Ag3PSe4 (Pmn21); DFT (PBEsol); mean atomic volume: 23.3 Å³ per atom
C6H4S4 (P21/c), at 1.5 GPa; PET-MAD-S 1.6+D3(BJ) (machine-learned potential); mean atomic volume: 12.2 Å³ per atom; vs measured: C6H4S4 (P21/c) at ambient pressure: volume 13.96 Å³/atom (150 K, diffraction)
LaBiO4 (C2/c, #15), uniaxial [010] strain of +1%; HSE06 hybrid DFT; mean atomic volume: 14.8 Å³ per atom
SnSi2 (Pmna), +2% uniaxial strain along [010]; PET-OMat-S (machine-learned potential); mean atomic volume: 24.4 Å³ per atom